Computed values

| Crystal | Symmetry | Case | Theory | Remark | Volume per atom [Å3/atom] | experiment |
|---|---|---|---|---|---|---|
| In2GaAlO6 | P-6m2 | - | GGA-PBEsol | - | 11.2 | - |
| monoclinic O5TiW | Pm, no. 6 | at 2.5 gigapascals | GGA-PBEsol | - | 11.7 | - |
| MgTe | Fm-3m | started as rocksalt | LDA | - | 25.5 | MgTe (P63mc): volume 33.00 Å³/atom (diffraction) |
| trigonal ordered GaP0.5As0.5 | P3m1, no. 156 | - | PBE+D3(BJ) | - | 21.9 | - |
| hexagonal Co3Ge2Hf3Si | P-6, no. 174 | - | GGA-PBEsol | - | 14.5 | - |
| hexagonal Co6Ge5SiZr | P6mm, no. 183 | at 10 gigapascals | GGA-PBEsol | - | 12.1 | - |
| trigonal Ca2F6Sr | P-3m1, no. 164 | - | revPBE+D3(BJ) | - | 14.9 | - |
| Fe3PtNi8 | Pmmm | -1.5% biaxial strain in the (001) plane | MACE-MPA-0 (machine-learned potential) | - | 11.5 | - |
| orthorhombic barium iron niobate | Amm2, no. 38 | +0.8% isotropic strain within the (001) plane | GGA-PBE | - | 13.9 | - |
| cubic Al4FeHgSe8 | F-43m, no. 216 | - | PET-OMat-S (machine-learned potential) | - | 22.7 | - |
| monoclinic GeNi4Pt4Si7 | Pm, no. 6 | - | GGA-PBE | - | 14.0 | - |
| In2TeSe | R3m | - | LDA | - | 30.8 | - |
| trigonal Co5CuO6 | P3m1, no. 156 | at 8 gigapascals | GGA-PBE | - | 10.9 | - |
| Hf2CSn MAX phase | P63/mmc | - | PET-OMAD-S (machine-learned potential) | - | 17.0 | - |
| tetragonal AgCo4Cu3 | I4/mmm, no. 139 | ε_[001] = +2.4%, uniaxial | GGA-PBE | - | 12.3 | - |
| TbCoGa3 | Pm-3m | - | GGA-PBE | - | 17.0 | - |
| hexagonal Ti5Zr | P-6m2, no. 187 | - | r²SCAN | - | 18.3 | - |
| hexagonal N2S2SiV2 | P-6m2, no. 187 | -0.8% isotropic strain within the (0001) plane | GGA-PBEsol | - | 11.2 | - |
| rhombohedral C6Si5Sn | R3, no. 146 | ε_[1-100] = -0.75%, uniaxial | GFN1-xTB (tight binding) | - | 11.5 | - |
| hexagonal C3TiV4 | P6_3/mmc, no. 194 | at 5 gigapascals | PET-OMat-S (machine-learned potential) | - | 10.6 | - |
| rhombohedral Co2Ni4Pd | R-3m, no. 166 | - | PET-OMat-S (machine-learned potential) | - | 11.6 | - |
| tetragonal ordered Sc0.5Ga0.5N | P4/mmm, no. 123 | ε_[110] = -0.8%, uniaxial | optB88-vdW | - | 10.7 | - |
| monoclinic hafnium germanate | P2_1/c, no. 14 | - | GGA-PBEsol | - | 11.0 | HfGeO4 (I41/a): volume 10.34 Å³/atom (diffraction) |
| tetragonal Hf2LaNaO6 | I-42m, no. 121 | - | BLYP | - | 14.0 | - |
| fluorite zirconia | - | - | LDA | - | 10.7 | volume 10.99 Å³/atom (diffraction) |
| orthorhombic GdMn2O6Sr | Cmmm, no. 65 | - | PBE+U | - | 11.7 | - |
| orthorhombic AgInO | Cmme, no. 67 | - | r²SCAN | doubtful: it relaxed to a cell whose proportions differ from the given one's by over 8% | 19.0 | - |
| zinc-blende mercury selenide | - | - | r²SCAN | - | 29.7 | volume 27.98 Å³/atom (diffraction) |
| TiWRu2 | P4/mmm | - | r²SCAN | - | 14.6 | - |
| tetragonal Ru5TiW4 | P4/mmm, no. 123 | +2.4% isotropic strain within the (001) plane | PET-MAD-S 1.6 (machine-learned potential) | - | 15.1 | - |
| Ru2CoPtSi8 | R-3m | - | SevenNet-0 (machine-learned potential) | - | 14.7 | - |
| monoclinic Ge3SSeTe | Cm, no. 8 | ε_[001] = +2.4%, uniaxial | GGA-PBE | - | 25.3 | - |